formula	space group	expt.	method	remark	result
rhombohedral Bi$_{2}$Te$_{3}$	R-3m	shear modulus 18 GPa (polycrystal, 300 K, resonant ultrasound), Young's modulus 32 GPa, C11 68.47 GPa (single crystal, 300 K), C12 21.77 GPa (single crystal, 300 K), C13 27 GPa (280 K, ultrasound)	vdW-DF-cx	-	isotropic shear modulus 20.2 GPa; isotropic Young's modulus 50.1 GPa; isotropic Poisson's ratio 0.236; elastic constant C11 69.3 GPa; elastic constant C12 17.3 GPa; elastic constant C13 21.4 GPa
monoclinic PbCu$_{2}$O$_{2}$	C2/c	-	r2SCAN+rVV10, corrected for spin-orbit coupling	-	formation energy -0.76 eV/atom
tetragonal NaBH$_{4}$	P4$_{2}$/nmc	-	GGA-PBE	in the model cell's axes, which needn't be the real crystal's	elastic constant C11 36.0 GPa; elastic constant C12 6.4 GPa; elastic constant C13 12.3 GPa; elastic constant C33 38.7 GPa; elastic constant C44 9.2 GPa; elastic constant C66 5.7 GPa
GdB6	Pm-3m	volume 9.93 Å³/atom (diffraction)	PBE0	-	volume 9.8 Å³/atom
tetragonal LaAu$_{2}$Ge$_{2}$	I4/mmm	-	AM05	-	longitudinal speed of sound 3.75 km/s; transverse speed of sound 1.91 km/s; Debye temperature 231 K
C15 HfCo$_{2}$	Fd-3m	-	vdW-DF-cx	-	spin moment of Hf 0.05 μB; spin moment of Co 0.34 μB
Mg2Si	Fm-3m	C44 46.4 GPa (300 K)	r²SCAN	-	elastic constant C33 130 GPa; elastic constant C44 51.0 GPa; elastic constant C66 51.0 GPa
spinel MnFe2O4	Fd-3m	volume 10.96 Å³/atom (diffraction)	BEEF-vdW	-	volume 11.1 Å³/atom